DFT results

DFT-PBEsol gives ordered InAs₀.₂₅Sb₀.₇₅ in P3m1 an average DOS within approximately ±0.4 eV of the Fermi level of 0.062 states/eV per atom. vdW-DF2 predicts that L10 NiPt has an average DOS within approximately ±0.4 eV of the Fermi level of 1.443 states/eV per atom, an electron spin polarization in an energy window around E_F of -35.70 % and a maximum local spin moment of 0.673 μ_B. Measurements on Ni0.5Pt0.5 (alloy, Fm-3m) find an ordered moment of 0.28 μB (for Ni, magnetic diffuse neutron scattering). DFT (r2SCAN) gives Ta₂NbMoS₈ in Pmm2 an average DOS within approximately ±0.4 eV of the Fermi level of 0.514 states/eV per atom. r2SCAN+rVV10 predicts that L12 Pt3Ag in Pm-3m has an average DOS within approximately ±0.4 eV of the Fermi level of 0.818 states/eV per atom. DFT-PBEsol gives a neutral titanium-on-iridium antisite defect in Ti₂CrIr in P4/mmm (32-atom supercell) (remark: doubtful: the average over energy may be far from the value at the Fermi level itself, and can even change the other way) an average DOS within approximately ±0.4 eV of the Fermi level of 0.983 states/eV per atom. hybrid DFT (HSE06) predicts that a substitutional gallium impurity at the silicon site (site 1 of 2) in CaLaAgSi₃ in Fmmm (site fraction 1/12) has an average DOS within approximately ±0.4 eV of the Fermi level of 0.299 states/eV per atom. DFT-PBEsol gives a neutral C vacancy in LaY2AlC in P4/mmm (40-atom cell) an average DOS within approximately ±0.4 eV of the Fermi level of 0.640 states/eV per atom. DFT (r2SCAN) predicts that a substitutional vanadium impurity at the molybdenum site in A15 Mo₃Pt in Pm3̄n (site fraction 1/24) has an average DOS within approximately ±0.4 eV of the Fermi level of 0.970 states/eV per atom. hybrid DFT (HSE06) predicts that CdAg₅Al₁₀ in Imm2 (pair arrangement: intermediate) (remark: doubtful) has an average DOS within approximately ±0.4 eV of the Fermi level of 0.323 states/eV per atom. SOGGA gives Fe3Ni in Pm-3n an average DOS within approximately ±0.4 eV of the Fermi level of 1.065 states/eV per atom, an electron spin polarization in an energy window around E_F of -38.36 % and a maximum local spin moment of 2.483 μ_B. DFT (r2SCAN) predicts that Hf₃Zr₃RuS in P1 has an average DOS within approximately ±0.4 eV of the Fermi level of 0.622 states/eV per atom and a ΔH_mix relative to Zr₆RuS (P1̄) and Hf₆RuS (P1̄) of 12.05 meV per atom. rVV10 predicts that Sn2Te3S in Fmm2 has an average DOS within approximately ±0.4 eV of the Fermi level of 0.336 states/eV per atom, a Voigt–Reuss–Hill shear modulus of 7.26 GPa, a polycrystalline Young's modulus (Hill) of 20.05 GPa, a maximum phonon frequency at Γ (simulation cell) of 268.6 cm⁻¹, a ΔH_mix relative to SnS₂ (P42/nmc) and SnTe₂ (P42/nmc) of 18.38 meV per atom and a Hill-averaged Poisson ratio of 0.381.